Formula	Symmetry	Case	measured	Method	Remark	Result
Li$_2$MgF$_4$	Fd$\bar{3}$m, No. 227	-	-	r²SCAN, of the electrons alone, at long wavelengths	-	refractive index 1.395; birefringence 0.000
beta-ZrNCl	-	-	smallest direct gap = 3.4 eV (at an unstated temperature, by optical absorption)	G0W0@r²SCAN	-	least direct gap by G0W0 from r2SCAN 3.28 eV; excess of the least direct gap over the band gap by G0W0 from r2SCAN 0.33 eV
Ba2NCl	R-3m	-	-	an independent-particle absorption spectrum (r²SCAN+rVV10, shifted to HSE06's gap)	-	electronic permittivity by independent particles 4.69; long-wave birefringence by independent particles 0.023; long-wave refractive index by independent particles 2.17; spread of the onset of absorption between polarisations 0.33 eV; calculated height of the onset of absorption above the band gap 0.43 eV
Mn3Ge2Te5	P-3m1	-	-	r²SCAN+rVV10	-	density 6.30 g/cm³; energy above competing phases 35 meV/atom; cohesive energy 3.43 eV/atom
CaTi$_2$N$_3$	Pmmn, No. 59	-	-	DFT-r2SCAN	-	energy of formation -1.6 eV per atom
Zr3AlN	Cmcm	-	-	DFT-r2SCAN	-	spin polarisation of the current, negative for the minority spin 0.0 %; lowest plasma frequency of any direction 1.79 eV; highest plasma frequency of any direction 5.33 eV; resistivity times mean free path 16.0 10⁻¹⁶ Ω m²; resistivity times mean free path, along the best axis 8.4 10⁻¹⁶ Ω m²; resistivity times mean free path, along the worst axis 57.2 10⁻¹⁶ Ω m²
Hg4TaCl6	Pm	-	-	r²SCAN+rVV10	-	density 6.86 g/cm³; energy above competing phases -16 meV/atom; cohesive energy 2.80 eV/atom; states at Fermi level 0.06 per eV per atom
BaMgSe2	Cmc21	-	-	r²SCAN+rVV10, for one domain at 0 K	-	size of the longitudinal piezoelectric coefficient d along c 76.7 pC/N
Ca$_3$H$_4$(CN$_2$)	R$\bar{3}$m, No. 166	-	-	r²SCAN+rVV10	-	volume 14 Å³ per atom
RbK2TbCl6	R3	-	-	DFT-r2SCAN	-	density 2.67 g/cm³; energy above competing phases 20 meV/atom
WSeBr$_4$	Cc, No. 9	-	-	DFT-HSE06	-	calculated least direct gap 1.87 eV
CsCaTaO4	I-4	-	-	DFT-r2SCAN	-	electronic permittivity 2.40; lowest optical vibration at Γ 49 cm⁻¹; highest vibration at Γ, with the longitudinal shift 892 cm⁻¹
NO$_3$Cl	P2$_1$, No. 4	-	-	PET-MAD, harmonic (on a structure that the potential relaxed and DFT didn't)	-	lowest optical phonon at Γ (negative if imaginary) by a learned potential 20 cm⁻¹; highest phonon at Γ without the LO shift by a learned potential 1784 cm⁻¹; lowest phonon among the waves that double the cell (negative if imaginary) by a learned potential 11 cm⁻¹; most imaginary phonon (negative, or 0 if there is none) by a learned potential 0 cm⁻¹; top of the phonon spectrum by a learned potential 1784 cm⁻¹; mean phonon frequency by a learned potential 466 cm⁻¹
KAuC$_3$	P$\bar{3}$m1, No. 164	-	-	r²SCAN+rVV10	-	width of the clear window above the lowest plasmon 0.00 eV; width of the hyperbolic range of photon energy 1.17 eV; chroma C* 13; lightness L* 63; redness a* 2; yellowness b* 13
Y$_2$PdPt	Fm$\bar{3}$m, No. 225	-	-	r²SCAN, from the optical spectrum	-	plasma energy of the free electrons 6.05 eV
K5BiMoO4	P-1	-	-	DFT-r2SCAN	-	density 3.22 g/cm³; energy above competing phases 13 meV/atom; cohesive energy 3.76 eV/atom
CdP$_4$	P2$_1$/c, No. 14	-	volume = 20.67 Å³/atom (diffraction)	r²SCAN+rVV10	-	volume 20 Å³ per atom
NdYSbTe$_3$	Pmm2, No. 25	-	-	r²SCAN+rVV10	4f moments left out	net moment 0.0 μB per atom
CsCl-type SrCd	-	-	volume = 32.07 Å³/atom (diffraction)	DFT-r2SCAN	-	volume 33 Å³ per atom
Ga$_5$Si$_{11}$As$_4$	Pm, No. 6	-	-	DFT-r2SCAN	-	volume 21 Å³ per atom
NaPtH$_3$	Pm$\bar{3}$m, No. 221	-	-	DFT-r2SCAN	-	energy of formation -0.4 eV per atom
ZrOSe	R$\bar{3}$m, No. 166	-	-	r²SCAN+rVV10	-	energy of formation -2.6 eV per atom
imiterite Ag$_2$HgS$_2$	-	temperature: 300	-	DFT-r2SCAN	-	lattice thermal conductivity in its best direction at 300 K by the Boltzmann equation in r2SCAN 0.53 W/(m K); mean lattice thermal conductivity with one isotope of each element at 300 K by the Boltzmann equation in r2SCAN 0.51 W/(m K); share of the heat-carrying phonons' scattering that is by four-phonon collisions at 300 K by the Boltzmann equation in r2SCAN 34 %; free path beyond which half of the heat is carried at 300 K by the Boltzmann equation in r2SCAN 2.2 nm
RbNi3HgS2	R-3m	-	-	DFT-PBEsol	-	resistivity at 300 K of a square wire 8 nm wide 11.6 μΩ cm
Sr$_2$TiGeO$_6$	P4/mmm, No. 123	-	-	DFT-r2SCAN	-	static permittivity 119
Pd5SnAs	P4/mmm	-	-	isotropic Eliashberg theory in PBEsol	-	superconducting temperature by isotropic Eliashberg theory 0.0 K
Li$_2$SiCl$_6$	P$\bar{3}$1m, No. 162	-	-	DFT (LDA)	-	depth of absorption at 30.4 nm by TDDFT 339.6 nm; depth of absorption at 58.4 nm by TDDFT 10.2 nm; reflectance at 30.4 nm by TDDFT 0.40 %; reflectance at 58.4 nm by TDDFT 11.9 %; depth of absorption at 30.4 nm over that at 58.4 nm 33.3
La4BiO4(SO4)(OH)S2	Pm	-	-	DFT-r2SCAN	-	energy of formation -2.6 eV per atom
Li$_2$MgI$_4$	I$\bar{4}$2m, No. 121	-	-	DFT-r2SCAN	-	electronic permittivity by r2SCAN 3.21
Na$_2$Zn$_5$Sc$_2$S$_9$	P3m1, No. 156	temperature: 300	-	DFT-r2SCAN	-	lattice thermal conductivity in its best direction at 300 K by the Boltzmann equation in r2SCAN 7.34 W/(m K); lattice thermal conductivity in r2SCAN at 300 K in the worst direction 1.94 W/(m K); ratio of the lattice thermal conductivity in r2SCAN at 300 K in the best direction to that in the worst 3.8; mean lattice thermal conductivity with one isotope of each element at 300 K by the Boltzmann equation in r2SCAN 5.71 W/(m K); mean width of the phonons, as a share of their frequency, in r2SCAN at 300 K 1.6 %; share of the lattice thermal conductivity that is tunnelling between modes at 300 K by the Boltzmann equation in r2SCAN 4 %
CsLaCdTe$_3$	Cmcm, No. 63	-	volume = 39.28 Å³/atom (293 K, diffraction)	DFT-r2SCAN	-	volume 41 Å³ per atom
AgAu5	P4/mmm	-	-	DFT-r2SCAN	-	net moment 0.0 μB per atom